DFT results

BaSr₂Y₄O₉ (R3, No. 146) was studied in DFT (r2SCAN), where its cell volume per atom equals 16.5 Å³/atom.
Ga4NP2Sb (R3m) was studied in SevenNet-l3i5 (machine-learned potential), where its cell volume per atom equals 20.5 Å³/atom.
CaAu₂ (Imma, No. 74) was studied in DFT (r2SCAN) (remark: without LO-TO splitting), where its highest-frequency Γ mode without LO–TO splitting equals 203 cm⁻¹.
K₂MgGeTe₄ (I4̄2m, No. 121) was studied in DFT (PBEsol), where its calculated energy gap equals 0.53 eV.
AgCuZn2 (I-4m2) was studied in DFT (r2SCAN), where its c-axis resistivity–mean free path product equals 12.41 10⁻¹⁶ Ω m².
PbCdSn2Se4 (Pmmm) (+3.38% shear strain between [100] and [010]) was studied in DFT (PBEsol), where its total energy per atom referenced to zero strain equals 1.234 meV atom⁻¹ and its shear stress component equals 0.482 GPa.
Within HSE06+D3, SbSeCl (C2/m, No. 12) is found to have a calculated energy gap of 1.53 eV.
Within DFT (r2SCAN), NiPtAl₂ (Fm3̄m, No. 225) is found to have a room-temperature resistivity of 9.7 micro-ohm cm.
Within DD-r2SCANH, BaMg₂O₃ (P3̄m1, No. 164) is found to have a calculated minimum vertical band gap of 4.003 eV.
In experiments on HfGe2 (Cmcm), the band gap is 0 eV (a metal, no gap). Within optB88-vdW, HfGe2 (Cmcm) is found to have a calculated energy gap of 0.00 eV.
Ag₂AsOF₅ (Imm2, No. 44) was studied in hybrid DFT (HSE06), where its electron effective mass equals 0.55 m₀.
MgHg₂Be₂S₅ (Imm2, No. 44) was studied in PET-OMAD-S (machine-learned potential) (remark: without LO-TO splitting), where its highest-frequency Γ mode without LO–TO splitting equals 561 cm⁻¹.
IrCu₂Ga (P4/mmm, No. 123) was studied in hybrid DFT (HSE06), where its compression modulus equals 187 GPa.
Within DFT (r2SCAN), Rb₂CAs₂ (C2/m, No. 12) is found to have a static εr of 6.8.
Within hybrid DFT (HSE06), Ti₂ZnGa (I4/mmm, No. 139) (on the lattice of Ti2ZnSn) is found to have a calculated energy gap of 0.00 eV.
As measured, unstrained MoP (P-6m2) has a volume of 14.35 Å³/atom (diffraction). Within r2SCAN+rVV10, WC-type MoP (-2% biaxial strain in the (11-20) plane) is found to have a cell volume per atom of 14.0 Å³/atom.